DFT results

| formula | symmetry | experiment | method | computed band gap [eV] |
|---|---|---|---|---|
| Ag₂BaS₄Sn | I-42m, no. 121 | Ag2BaS4Sn (orthorhombic, I222): band gap 1.77 eV (single crystal) | r2SCAN+rVV10 | 0.57 |
| CuBC4N4 | P-43m | - | HSE06 hybrid DFT | 4.83 |
| SrTe₂ | Pa-3, no. 205 | - | HSE06 hybrid DFT | 2.51 |
| FeGe₂ | I4/mcm, no. 140 | band gap 0 eV (metallic, no gap) | r2SCAN meta-GGA | 0.00 |